Formula & Symmetry & System & Method & Remark & Result & measured \\
\hline
Ga2AlP3 & I-4m2 & (100) surface, 3.9 Å film & DFT (PBEsol) & - & ionization energy 5.73 eV & - \\
triiron aluminide (Fe₃Al) & Fm3̄m & substitutional cadmium impurity at the aluminum site (Cd_Al), 1 out of 8 & DFT (PBE) & - & ΔE_sub 2.46 eV & - \\
(010)-oriented yellow-phase cesium lead triiodide surface & - & 9.5 Å thin film & revPBE & - & ionization energy 5.46 eV & CsPbI3 (orthorhombic perovskite, Pnma): ionisation energy = 6.25 eV (film, UPS with fitted band onset) \\
rock-salt CaO & Fm-3m & - & DFT (PBEsol) & - & unit-cell parameter a 4.776 Å; crystallographic density Dx 3.419 g/cm3; nearest-neighbor distance averaged over all atoms 2.388 Å; average distance from O to its 6 nearest neighbors 2.388 Å & a = 4.815 Å (298 K, diffraction), density = 3.34 g/cm³ (cubic, 298 K) \\
(0001)-oriented trigonal tellurium surface & P3₁21 & 11.9 Å thin film & DFT (LDA) & - & E_surf 0.39 J/m² & - \\
AuGaGeSe₄ & I4̄ & - & MACE-MPA-0 (machine-learned potential) & - & average volume per atom 25.9 A^3/atom & - \\
zinc-blende InAs & F-43m & Ge substituting for As, 1 in 16 & DFT (PBE) & - & unit-cell parameter a 6.192 Å; average distance from the dopant site to its 4 nearest neighbors 2.648 Å; relative change in mean atomic volume 0.103 % & - \\
Hg₂GeO₄ & Fddd & neutral mercury-on-germanium antisite (Hg_Ge), relative to the pure elements, supercell of 28 atoms & DFT (LDA) & doubtful: it includes the strain energy of another functional's geometry & formation energy 5.78 eV & - \\
gallium aluminum oxide GaAlO₃ & R32 & - & DFT (PBE) & - & unit-cell parameter a 4.937 Å; c-axis length 13.36 Å & - \\
niobium monocarbide (NbC) & P6₃/mmc & (0001) slab, 8.9 Å thin film & DFT (PBE) & - & WF 3.55 eV & NbC (Fm-3m): work function = 3.8 eV \\
LaAu2Si2 & I4/mmm & In substituting for Si, under -1% of biaxial strain in the (001) plane, 1 in 10 & DFT (r2SCAN) & - & D(E) averaged from about 0.4 eV below to about 0.4 eV above EF 0.254 states/eV per atom & - \\
BaSeS3 & P21/m & - & PET-OMat-S (machine-learned potential) & - & formation energy -0.81 eV per atom & - \\
Pt₂GeSi & - & (010)-oriented film, about 12 Å thick, orientation given in the ordered crystal's axes, with lead in place of the outermost germanium & DFT (PBEsol) & - & WF 4.18 eV & - \\
In2AlN3 & P3m1 & Ge substituting for Al (site 2 of 2), 1 in 6 & DFT (PBE) & doubtful: it includes the strain energy of another functional's geometry & ΔE_sub 3.03 eV & - \\
zirconium titanium silicide ZrTiSi₂ & P2₁/m & - & PET-MAD-S 1.6 (machine-learned potential) & - & min. optical phonon freq. at Γ (imag. as negative) 155.2 cm^-1 & - \\
Si3C2Ge & I-4m2 & (100) surface, 6.5 Å film & DFT (PBEsol) & - & D(E) averaged from about 0.2 eV below to about 0.2 eV above EF 0.206 states/eV per atom & - \\
FeNi intermetallic & Pm3̄m & - & DFT (PBEsol) & - & crystallographic density Dx 8.618 g/cm3; nearest-neighbor distance averaged over all atoms 2.429 Å; average distance from Fe to its 8 nearest neighbors 2.429 Å; average distance from Ni to its 8 nearest neighbors 2.429 Å & FeNi (tetrataenite, P4/mmm): density = 8.28 g/cm³ \\
(112̄0)-oriented Ga₂AlAsSb₂ surface & P3m1 & 6.5 Å thin film & DFT (PBE) & - & E_surf 0.51 J/m² & - \\
BiSbSe2Te & - & Cl substituting for Se (next to 1 Bi and 2 Sb) in a sheet, 1 in 8 & DFT (PBEsol) & - & unit-cell parameter a 4.216 Å; lattice parameter b 7.242 Å; geometric thickness (center to center of the outermost atoms) 7.039 Å; average distance from the dopant site to its 3 nearest neighbors 2.904 Å; areal strain based on area per atom 3.470 % & - \\
NaInSi₂O₆ pyroxene & - & - & DFT (PBE) & - & unit-cell parameter a 10.08 Å; lattice parameter b 9.272 Å; c-axis length 5.449 Å; crystallographic density Dx 3.970 g/cm3; nearest-neighbor distance averaged over all atoms 1.756 Å; β (conventional cell) 107.6 ° & density = 4.13 g/cm³ (pyroxene, calculated from X-ray cell) \\
Fe₂AsCl & P4mm & isolated sheet, 2-layer & DFT (LDA) & - & D(E) averaged from about 0.2 eV below to about 0.2 eV above EF 0.454 states/eV per atom; spin polarisation near the Fermi level 42.34 %; maximum site-projected spin moment 2.505 Bohr magnetons & - \\
PtCoCu₄Ni₂ intermetallic & P4/mmm & - & DFT (PBE) & - & unit-cell parameter a 3.632 Å; c-axis length 7.343 Å; crystallographic density Dx 10.73 g/cm3; nearest-neighbor distance averaged over all atoms 2.546 Å; average distance from Ni to its 12 nearest neighbors 2.578 Å; average distance from Cu to its 12 nearest neighbors 2.578 Å & - \\
TiO2 & Pnma & (001) surface, 9.0 Å film & DFT (r2SCAN) & - & E_surf 0.85 J/m² & TiO2 (rutile, P42/mnm): mean surface energy = 2.2 J/m² (surface enthalpy) \\
MoTaSe₂S₂ & P6̄m2 & - & DFT (LDA) & doubtful: the average over energy may be far from the value at the Fermi level itself, and can even change the other way & D(E) averaged from about 0.4 eV below to about 0.4 eV above EF 0.356 states/eV per atom & - \\
(112̄0)-oriented layered lithium niobite surface & - & 7.3 Å thin film & DFT (PBE) & - & ionization energy 3.06 eV & - \\
lanthanum disilicate (La₂Si₂O₇) & P2₁/m & - & optB88-vdW & - & calculated maximum bandgap in the neighbourhood of the Fermi energy 4.859 eV; calculated ε(lowest unoccupied) − ε(highest occupied) 4.859 eV & - \\
(010)-oriented GeSiO₄ surface & Cmmm & 12.3 Å thin film & MS2 & - & ionization energy 8.00 eV & - \\
fluorite-type PtSn2 & Fm-3m & (111) surface, 7.4 Å film & AM05 & doubtful: it includes the strain energy of another functional's geometry & E_surf 0.58 J/m² & - \\
β-gallium selenide & P6₃/mmc & isolated sheet, 4-layer & PBE0@PBE & - & calculated bandgap 2.53 eV & GaSe (P63/mmc): band gap = 2.3 eV (film, 3 layers, 77 K, scanning tunnelling spectroscopy) \\
(112̄0)-oriented PbSiC₂ surface & P3m1 & 3.4 Å thin film & hybrid DFT (HSE06) & - & ionization energy 5.22 eV & - \\
iridium nickel germanide IrNiGe₂ & Pmn2₁ & (100) slab, 3.6 Å thin film & PW91 & doubtful: it includes the strain energy of another functional's geometry & E_surf 1.27 J/m² & - \\
LiAsF6 & R-3 & - & WC & - & calculated ε(lowest unoccupied) − ε(highest occupied) 4.673 eV & - \\